First-principles data

PBE predicts that cubic PtCu3 [Pm-3m] has a formation energy from the elements of -0.14 eV per atom. Experiment gives it a formation enthalpy of -43.2 kJ/mol.
r²SCAN gives orthorhombic TiPb2NbO6 [Pmm2] an electronic density of states near the Fermi level (within about 0.2 eV) of 0.253 states/eV per atom.
LDA predicts that trigonal CoPd [P-3m1] has a volume per atom of 12.3 Å³ per atom.
PBE gives B2 NiAl [Pm-3m] (+0.8% biaxial strain in the (111) plane) a lowest optical phonon frequency at Γ (imaginary shown as negative) of 283.6 cm^-1.
PBEsol gives chalcopyrite zinc germanium arsenide a mass density of 5.325 g/cm3, a mean nearest-neighbor separation of 2.441 Å, a cell parameter a of 5.662 Å, a c of 11.20 Å and a Ge-site bond length averaged over the 4 nearest neighbours of 2.447 Å. As measured, ZnGeAs2 (I-42d) has a density of 5.32 g/cm³ (chalcopyrite) and a = 5.672, c = 11.153 Å (chalcopyrite, 298 K).
PBEsol predicts that monoclinic RuPd2NiSi4 [Pm] (-1.2% [100] uniaxial strain) has a longest Ni–X distance (X = first-shell neighbor) of 2.422 Å and an average transverse strain of 0.524 %.
TPSS gives TaScS2 [P-6m2] (remark: doubtful: it includes the strain energy of another functional's geometry) a formation energy from the elements of -0.98 eV per atom.
PBEsol predicts that rhombohedral MgGePAs [R3m] has a cell parameter a of 4.015 Å, a c of 20.32 Å, a mass density of 3.562 g/cm3 and a mean nearest-neighbor separation of 2.420 Å.
AM05 gives ZnRuP2 [R3m] (+1.6% biaxial strain in the (0001) plane) an electronic density of states near the Fermi level (within about 0.2 eV) of 0.783 states/eV per atom and a Fermi-surface average of v_F of 3.438 10⁵ m/s.
HSE06 predicts that alpha-germanium selenide [Pnma] has a computed direct band gap of 1.430 eV. Measurements on it find a smallest direct gap of 1.15 eV (single crystal, room-temperature absorption).
SevenNet-0 (machine-learned potential) gives rhombohedral HfSi3O8 [R3m] a volume per atom of 20.1 Å³ per atom.
PBEsol predicts that a sheet of BiSbSeTe2 (+1% biaxial strain in its plane) (remark: doubtful) has an ionization potential (IP) of 5.22 eV.
PBE predicts that cubic TaFe2 [Fd-3m] (remark: doubtful) has a volume per atom of 13.2 Å³ per atom.
PBE predicts that Rb2ReF6 [P-3m1] has a net magnetic moment μ of 0.33 Bohr magnetons per atom.
MACE-MPA-0 (machine-learned potential) predicts that tetragonal CaSrO4 [I422] has a compression modulus of 94 GPa.
LDA predicts that trigonal Pb2Ga2S5 [P-3m1] has a computed energy band gap of 0.00 eV.